Eu2MgZnAl6 (#21) by hybrid DFT (HSE06) -> mean atomic volume 22.0 Å³ per atom
Ce2CoIr3B4C2 (#21) by DFT (r2SCAN) -> mean atomic volume 12.3 Å³ per atom
Cr3W3Os2S8 (#1) by DFT (r2SCAN) -> mean atomic volume 15.0 Å³ per atom
K2ThAu2Te4 (#12) by DFT (PBEsol) -> mean atomic volume 32.5 Å³ per atom
NbP2 (#12) by DFT (r2SCAN) -> mean atomic volume 16.0 Å³ per atom
Mg5Ag6Pb (#12) by DFT (r2SCAN) -> mean atomic volume 18.9 Å³ per atom
Sc6ZnBi2 (#189) by SevenNet-l3i5 (machine-learned potential) -> mean atomic volume 23.9 Å³ per atom
ScCr5 (#12) by DFT (r2SCAN) -> mean atomic volume 12.7 Å³ per atom
Y3Cu4Zn2 (#12) by DFT (r2SCAN) -> mean atomic volume 18.6 Å³ per atom
orthorhombic KNbO3 by hybrid DFT (HSE06) -> mean atomic volume 13.0 Å³ per atom [experiment: volume 12.94 Å³/atom (diffraction)]
Sb2Se2Te (#12) by PET-MAD-S 1.6+D3(BJ) (machine-learned potential) -> mean atomic volume 28.8 Å³ per atom [experiment: Sb2Se2Te (R3m): volume 28.79 Å³/atom (diffraction)]
low-temperature triclinic IrTe2 by PET-OMat-S (machine-learned potential) -> mean atomic volume 25.5 Å³ per atom [experiment: IrTe2 (C2): volume 23.77 Å³/atom (100 K, diffraction)]
Cs2K2ZnSb2 (R-3m) by DFT (LDA) -> mean atomic volume 42.5 Å³ per atom
In8As2PSb5 (#8) by N12 -> mean atomic volume 31.8 Å³ per atom
Sr5CaAs4P2 (#38) by hybrid DFT (HSE06) -> mean atomic volume 29.2 Å³ per atom
Al2Ga2STe5 (P1) by DFT (r2SCAN) -> mean atomic volume 30.5 Å³ per atom
LaPdZnGa2 (I-4m2) by SevenNet-0 (machine-learned potential) -> mean atomic volume 19.9 Å³ per atom
Na2TlPO4 (#121) by SevenNet-l3i5 (machine-learned potential) -> mean atomic volume 15.3 Å³ per atom
ordered Ta0.25Nb0.75W (#107) by MS0 -> mean atomic volume 16.5 Å³ per atom
Nb2VNi (#40) by SOGGA -> mean atomic volume 14.6 Å³ per atom
LiPb2Cl5 (#1) by MACE-MPA-0 (machine-learned potential) (remark: doubtful) -> mean atomic volume 31.2 Å³ per atom
AlIn2B3P3Sb3 (P31m) by hybrid DFT (HSE06) -> mean atomic volume 20.8 Å³ per atom
K2NaGaH6 (#225) by DFT (r2SCAN) -> mean atomic volume 13.0 Å³ per atom
epsilon-Au3In by DFT (PBEsol) -> mean atomic volume 17.9 Å³ per atom [experiment: volume 17.98 Å³/atom (diffraction)]